Compound  Space group  Method  Lattice parameter along the a axis [angstrom]  b-axis lattice constant [angstrom]  Cell length c [angstrom]  measured
ErBiW2O9  Pnma  r2SCAN+D4  31.817  5.620  3.927  a = 32.112, b = 5.64, c = 3.958 Å (293 K, diffraction, on the paper's own axes)